Calculated properties

compound & space group & system & theory & remark & result & experiment \\
\hline
C1 Nb1 Ta1 & P3m1, #156 & - & DFT (r2SCAN) & - & D(E) averaged from about 0.2 eV below to about 0.2 eV above E$_{F}$ 0.245 states/eV per atom; Fermi-surface average of v$_{F}$ 3.684 10⁵ m/s & - \\
Mg2 O3 Zn1 & Immm, #71 & (001) facet, 18.2 Å film & DFT (LDA) & - & E$_{vac}$ − E$_{CBM}$ 3.29 eV & - \\
K2 Nb1 O6 Ta1 & P4mm, #99 & neutral V$_{O}$ (next to 1 Ta), 30-atom cell, from the pure elements & DFT-PBE & - & E$_{f}$ 5.63 eV & - \\
Al3 Ga2 In1 N6 & P1, #1 & - & DFT-PBE & - & mean In–neighbor distance (4 nearest neighbors) 2.158 Å & - \\
YbBiSb & Amm2 & (100) surface, 11.4 Å film & DFT-PBE & - & surface energy γ 0.52 J/m² & - \\
Al1 As2 Ga1 In4 Sb4 & Cm, #8 & - & DFT-PBE & doubtful: it includes the strain energy of another functional's geometry & mixing enthalpy with respect to Imm2 In$_{2}$AlAsSb$_{2}$ and Imm2 In$_{2}$GaAsSb$_{2}$ 0.062 meV per atom & - \\
γ-lithium metaaluminate & - & Zn$_{Li}$, 12.5% Zn & DFT-PBE & - & unit-cell parameter a 5.281 Å; c 6.368 Å; average of the 4 shortest interatomic distances from the doping site 2.138 Å; ΔV$_{atom}$/V$_{atom}$ 3.091 % & - \\
Ge1 Hf1 O4 & P6$_{3}$mc, #186 & (10-10) facet, 5.2 Å film & DFT (r2SCAN) & - & surface energy γ 1.25 J/m² & - \\
HCdOCl & P63mc & - & DFT-PBEsol & - & unit-cell parameter a 3.658 Å; c 10.21 Å & a = 3.66 Å (Cd(OH)Cl type (C27)) \\
zinc-blende SiGe & F-43m, #216 & (110) facet, 7.9 Å film, hydrogen-capped & WC & - & E$_{vac}$ − E$_{CBM}$ 3.42 eV & - \\
Se1 Te2 Zn3 & P3m1, #156 & (11-20) facet, 6.4 Å film & PBEsol+D3 & - & ionization potential 5.37 eV & - \\
Hf1 Se10 Ti4 & P-3m1, #164 & neutral V$_{Ti}$ (site 1 of 2), 45-atom cell & optB88-vdW & - & D(E) averaged from about 0.4 eV below to about 0.4 eV above E$_{F}$ 0.409 states/eV per atom & - \\
beta-Ge3N4 & P63/m & - & revPBE & doubtful: it includes the strain energy of another functional's geometry & formation energy per atom 0.16 eV/atom & Ge3N4 (phase not stated): formation enthalpy -61.9 kJ/mol (298 K) \\
Ge1 Mn3 & Pm-3m, #221 & - & WC & - & D(E) averaged from about 0.2 eV below to about 0.2 eV above E$_{F}$ 1.100 states/eV per atom; Fermi-surface average of v$_{F}$ 1.877 10⁵ m/s; spin polarisation near the Fermi level 59.21 %; max. atomic spin moment m$_{s}$ 1.692 μ_B & Ge1 Mn3 (P63/mmc): ordered moment 2.5 μB (for Mn, roughly, at 100 K, by neutron diffraction, on a powder) \\
Ba1 Bi1 Li1 & P-62m, #189 & - & DFT-PBEsol & doubtful: it includes the strain energy of another functional's geometry & formation energy per atom -0.81 eV/atom & - \\
ferroelectric LN & R3c, #161 & - & DFT (LDA) & - & unit-cell parameter a 5.072 Å; c 13.69 Å & a = 5.15, c = 13.863 Å (ferroelectric, single crystal, hexagonal axes) \\
ZnCd3SSeTe2 & Pmm2 & - & r2SCAN+rVV10 & doubtful: it includes the strain energy of another functional's geometry & mixing enthalpy with respect to Pmm2 Cd$_{4}$SSeTe$_{2}$ and Pmm2 Zn$_{4}$SSeTe$_{2}$ 7.494 meV per atom & - \\
elemental selenium & C2, #5 & - & rVV10 & - & incompressibility 26 GPa & Se (hexagonal, P3121): bulk modulus 9.1 GPa (298 K) \\
Cu1 O2 Sn1 & P4mm, #99 & two-dimensional structure, 2 layers & r2SCAN+SOC & doubtful & D(E) averaged from about 0.2 eV below to about 0.2 eV above E$_{F}$ 0.246 states/eV per atom & - \\
O4 Ti1 V1 & P-42$_{1}$m, #113 & - & DFT-PBEsol & - & unit-cell parameter a 4.558 Å; c 5.764 Å; density 4.515 g/cm^3; average nearest-neighbor distance 1.894 Å; shortest interatomic contact 1.868 Å & - \\
Mg1 O2 Sn1 & Pm, #6 & neutral V$_{O}$ (site 4 of 6), 24-atom cell & rev-vdW-DF2 & - & calculated widest DOS gap near the Fermi level E$_{F}$ 0.231 eV; calculated occupied-unoccupied gap 0.231 eV & - \\
C2 N3 Zr5 & C2/m, #12 & (100) facet, 10.9 Å film & DFT-PBEsol & - & average nearest-neighbor distance 2.187 Å; distance between the top and bottom atomic planes of the slab 10.08 Å; shortest interatomic contact 2.102 Å & - \\
Cu1 Ti1 & P-6m2, #187 & (11-20) facet, 6.8 Å film & BLYP & - & D(E) averaged from about 0.2 eV below to about 0.2 eV above E$_{F}$ 1.262 states/eV per atom & - \\
Cd1 O6 Sn4 Zn1 & Cm, #8 & - & DFT-PBE & - & hole effective mass m$_{h}$* harmonically averaged over directions 1.853 m₀; mixing enthalpy with respect to Cm CdSn$_{2}$O$_{3}$ and Cm ZnSn$_{2}$O$_{3}$ 9.244 meV per atom & - \\